Simulation summary

KFe6Au4 [Fddd] by PBE → mean atomic volume 17.9 Å³/atom
ordered Na0.5Li0.5VO3 [C2/c] by PBE+U → formation energy from the elements -2.42 eV atom⁻¹
B2AsSb [P3m1], under biaxial strain of -2.4% in the (0001) plane by PBE → perpendicular strain ε_⊥ along the (0001) normal 0.422 %
Sc3Al2BN6 [Cm] by PBEsol → effective mass of electrons 0.84 m0
Ga2InPAs2 [I-4m2] by PET-OMat-S (machine-learned potential) → G_H 33.68 GPa, Hill-averaged Young's modulus 85.01 GPa, elastic tensor component C11 109.9 GPa, elastic tensor component C12 23.34 GPa, elastic tensor component C13 44.51 GPa, elastic tensor component C33 91.63 GPa
beta′-AgZn by vdW-DF → mean atomic volume 17.2 Å³/atom [measured: volume = 15.72 Å³/atom (diffraction)]
diamond cubic Si [Fd-3m] by PBEsol → theoretical bandgap energy 0.47 eV [measured: band gap = 1.12 eV (diamond cubic, 300 K, absorptance spectroscopy with Tauc analysis)]
La2FeCoSi2 [P-4m2], under biaxial strain of -0.75% in the (001) plane by PBE → theoretical bandgap energy 0.00 eV
ordered GeS0.5Se0.5 [R-3m], under 2 GPa pressure by r²SCAN+SOC (remark: doubtful: the gap is so narrow that the bands may be crossed or inverted) → theoretical lowest direct bandgap 0.069 eV [measured: GeS0.5Se0.5 (alloy, Pnma) at ambient pressure: smallest direct gap = 1.38 eV (polarised absorption and photoreflectance)]
Ti4Co5Pt [P4/mmm] by r²SCAN+rVV10 → average DOS within approximately ±0.2 eV of the Fermi level 0.936 states/eV per atom
B3V3N8 [P-6], -4.5% strain along [1-100], no Poisson relaxation by PBEsol → average DOS within approximately ±0.4 eV of the Fermi level 0.164 states/eV per atom, energy relative to the unstrained structure 20.95 meV atom⁻¹, uniaxial tensile stress (negative in compression) -15.09 GPa
ordered Sn0.25Ge0.75S [Pm] by GW (G0W0 from PBE) (remark: doubtful: the gap is so narrow that the bands may be crossed or inverted) → theoretical bandgap energy 0.11 eV [measured: Sn0.25Ge0.75S (Pnma): band gap = 1.4 eV (nanostructure, diffuse reflectance)]